ordered In<sub>0.5</sub>GaAl<sub>0.5</sub>O<sub>3</sub> in R3, rhombohedral, neutral antisite Al on the In sublattice, cell size N<sub>atoms</sub> = 40 by LDA => computed widest gap near the Fermi level 2.276 eV, computed gap between filled and empty levels 2.276 eV
ordered Ta<sub>1.5</sub>Nb<sub>0.5</sub>O<sub>5</sub> in Pm, monoclinic by HSE06@PBE => computed widest gap near the Fermi level 3.741 eV, computed gap between filled and empty levels 3.741 eV
BeZnO<sub>2</sub> in P3m1, trigonal, Sb at the Zn position (site 1 of 3), substituted fraction x = 1/12 by HSE06 => computed widest gap near the Fermi level 2.284 eV, computed gap between filled and empty levels 0.000 eV
Li<sub>4</sub>TiO<sub>4</sub> in Cmcm, orthorhombic, neutral O interstitial, cell size N<sub>atoms</sub> = 36 by PBE => computed widest gap near the Fermi level 3.780 eV, computed gap between filled and empty levels 3.780 eV
zinc-blende BP in F-43m, S substituting for P, 1 in 16 by GFN1-xTB (tight binding) => computed widest gap near the Fermi level 2.195 eV, computed gap between filled and empty levels 0.000 eV; vs experiment: undoped BP (F-43m): band gap 2.02 eV
ordered Ge<sub>0.1</sub>Si<sub>0.9</sub> in R3m, rhombohedral, P at the Si position (site 5 of 9), substituted fraction x = 1/36 by PBEsol => computed widest gap near the Fermi level 0.292 eV, computed gap between filled and empty levels 0.000 eV
MoS2, neutral Mo vacancy in a sheet, 36-atom cell by HSE06 => computed widest gap near the Fermi level 0.705 eV, computed gap between filled and empty levels 0.663 eV
Li<sub>6</sub>Cl<sub>5</sub>Br in P2/m, monoclinic, Te at the Cl position (site 2 of 3), substituted fraction x = 1/10 by PBE (remark: doubtful: the moment doesn't fit the electron count, so bands are partly filled on this k-mesh) => computed widest gap near the Fermi level 3.769 eV, computed gap between filled and empty levels 0.000 eV
InAl2P2As in P3m1, Se substituting for P (next to 1 Al and 3 In), 1 in 8 by PBE+D3(BJ) => computed widest gap near the Fermi level 1.207 eV, computed gap between filled and empty levels 0.000 eV
SrHfO<sub>3</sub> in Imma, orthorhombic, Ba at the Sr position, substituted fraction x = 1/6 by HSE06@PBE => computed widest gap near the Fermi level 5.743 eV, computed gap between filled and empty levels 5.743 eV; vs experiment: undoped SrHfO3 (cubic perovskite, Pm-3m): band gap 6.1 eV
LiBiPb2O6 in R3 by PBEsol => computed widest gap near the Fermi level 0.823 eV, computed gap between filled and empty levels 0.823 eV
KNaLi2Te2 in Pmma by HSE06@PBE => computed widest gap near the Fermi level 2.792 eV, computed gap between filled and empty levels 2.792 eV
ordered NaAgSe<sub>0.25</sub>S<sub>0.25</sub>Te<sub>0.5</sub> in I4mm, tetragonal, neutral Te vacancy defect, cell size N<sub>atoms</sub> = 24 by LAK => computed widest gap near the Fermi level 1.018 eV, computed gap between filled and empty levels 1.018 eV
ordered Mg<sub>0.25</sub>Zn<sub>0.75</sub>O in P3m1, trigonal, Bi at the Mg position, substituted fraction x = 1/4 by PBE => computed widest gap near the Fermi level 1.167 eV, computed gap between filled and empty levels 0.000 eV; vs experiment: Mg0.25Zn0.75O (alloy, P63mc): band gap 3.83 eV (film, optical absorption)
wurtzite H<sub>4</sub>NF by HSE06+D3(BJ) => computed widest gap near the Fermi level 8.023 eV, computed gap between filled and empty levels 8.023 eV
ordered Mg<sub>0.75</sub>Zn<sub>0.25</sub>O in C2/m, monoclinic, neutral Zn vacancy defect, cell size N<sub>atoms</sub> = 32 by PBEsol => computed widest gap near the Fermi level 3.604 eV, computed gap between filled and empty levels 0.000 eV
AlBAsSb in R3m, rhombohedral, neutral antisite B on the Al sublattice, cell size N<sub>atoms</sub> = 28 by PBE => computed widest gap near the Fermi level 0.840 eV, computed gap between filled and empty levels 0.840 eV
FeSi-type RuSi, As at the Si position, substituted fraction x = 1/16 by PBEsol => computed widest gap near the Fermi level 0.215 eV, computed gap between filled and empty levels 0.000 eV; vs experiment: undoped RuSi (P213): band gap 0.26 eV (electrical transport)
MoSSe in Cm by HSE03 => computed widest gap near the Fermi level 1.039 eV, computed gap between filled and empty levels 1.039 eV; vs experiment: MoSSe (P3m1): optical gap 1.68 eV (film, 1 layer, photoluminescence)
alpha-NaAlO2 in R-3m, neutral Na vacancy, 52-atom cell by LDA => computed widest gap near the Fermi level 4.649 eV, computed gap between filled and empty levels 0.000 eV
ordered Mg<sub>0.2</sub>Zn<sub>0.8</sub>O in R3m, rhombohedral, neutral O vacancy defect (site 1 of 5), cell size N<sub>atoms</sub> = 30 by HSE06@PBE => computed widest gap near the Fermi level 1.597 eV, computed gap between filled and empty levels 1.597 eV; vs experiment: Mg0.2Zn0.8O (alloy, wurtzite, P63mc): optical gap 3.75 eV (film, 300 K, nominal composition, Mg fraction 0.1725 by EDX, Tauc plot of absorption)
Hf<sub>2</sub>ZrS<sub>3</sub>Se<sub>3</sub>, free-standing 2D crystal by PBEsol => computed widest gap near the Fermi level 0.585 eV, computed gap between filled and empty levels 0.585 eV
zabuyelite (Li2CO3) in C2/c by RPBE => computed widest gap near the Fermi level 5.203 eV, computed gap between filled and empty levels 5.203 eV; vs experiment: optical gap 7.5 eV (roughly, between 7.1 and 7.6 eV by the onset's assumed shape, at 295 K, by reflection electron energy loss spectroscopy)
B4 ZnO, neutral Zn vacancy defect, cell size N<sub>atoms</sub> = 36 by revPBE (remark: doubtful: the moment doesn't fit the electron count, so bands are partly filled on this k-mesh) => computed widest gap near the Fermi level 1.329 eV, computed gap between filled and empty levels 0.000 eV; vs experiment: undoped ZnO (P63mc): band gap 3.44 eV